| compound | space group | system | theory | remark | result | experimental value |
|---|---|---|---|---|---|---|
| Na₃AsS₄ | Pmn2₁ | - | HSE06 | - | strong-absorption edge at α = 10 × 10⁴ cm⁻¹ 4.135 eV; R(589 nm) 9.982 %; 589 nm refractive index 1.924; 589 nm extinction coefficient 0.000; 193 nm extinction coefficient 0.876 | - |
| V2CoNi2Si4 | I4mm | - | PBEsol | - | lattice constant a 3.778 Å; c-axis lattice parameter 16.55 Å; mass density 5.491 g/cm3; mean distance to the closest neighbouring atom 2.307 Å; shortest interatomic distance d_min 2.275 Å | - |
| ordered Sc₀.₇₅Ga₀.₂₅N | C2/m | Si substitutional on Ga, 1 in 4 | GAM | - | substitutional energy 0.02 eV | - |
| α-BiI | C2/m | Sn substitutional on Bi (site 2 of 4), 12.5% Sn | mTASK | - | theoretical widest gap in the density of states around EF 0.370 eV; theoretical HOMO-LUMO energy gap ΔEHL 0.000 eV | BiI (C2/m): band gap = 0.17 eV (roughly, a direct gap, at 80 K, by angle-resolved photoemission, on a single crystal) |
| Ga₂SSeTe | Cm | P substitutional on S, 1 in 6 | r2SCAN | - | substitutional energy 1.46 eV | - |
| Pb4Cd2Se3Te3 | Cm | neutral Pb vacancy (site 2 of 4), 36-atom cell, from the pure elements | PET-OMat-S (machine-learned potential) | - | formation energy 1.25 eV | - |
| intermetallic IrAl₃ | P6₃/mmc | Pd substitutional on Ir, 25% Pd | r2SCAN | - | lattice constant a 4.289 Å; c-axis lattice parameter 7.724 Å; average distance from the impurity site to the 11 nearest atoms 2.678 Å; relative change in volume per atom 0.580 % | - |
| B2 AlIr | Pm3̄m | Pd substitutional on Ir, 1 in 16 | mBEEF | - | substitutional energy 0.50 eV | - |
| Hf₄C₃N(1 1 0) | P4/mmm | 11.4 Å film | r2SCAN+SOC | - | work function Φ 3.36 eV | - |
| IrCo4 | I4/m | (100) surface, 8.4 Å film | PBEsol | - | density of electronic states g(E) within roughly 0.2 eV on either side of the Fermi level 1.491 states/eV per atom; spin polarisation in the vicinity of the Fermi level -31.01 %; maximum local spin moment 1.876 μB | - |
| Ca4Y3ScTe8 | R-3m | neutral Sc interstitial, 32-atom cell | HSE06 | - | density of electronic states g(E) within roughly 0.4 eV on either side of the Fermi level 0.393 states/eV per atom | - |
| SrBiO2Cl | P21/m | (010) surface, 6.3 Å film | TM | doubtful: it includes the strain energy of another functional's geometry | surface energy γ 0.62 J m⁻² | - |
| intermetallic V₂Mo | Fd3̄m | neutral vanadium-on-Mo antisite defect, 24-atom cell, Mo-rich | MACE-MPA-0 (machine-learned potential) | - | formation energy 0.50 eV | - |
| Y₃AsP₂O₁₂ | C222 | - | vdW-DF3-opt2 | doubtful: it includes the strain energy of another functional's geometry | alloy formation enthalpy from the P6222 parent compounds YPO₄ and YAsO₄ 1.783 meV atom⁻¹ | - |
| CaBiO2Cl | P21/m | (010) surface, 6.1 Å film | PBEsol | - | conduction band minimum below the vacuum level 2.22 eV | - |
| intermetallic HfCuZn | P6̄2m | - | PBEsol | - | volume per atom 15.3 Å³/atom | - |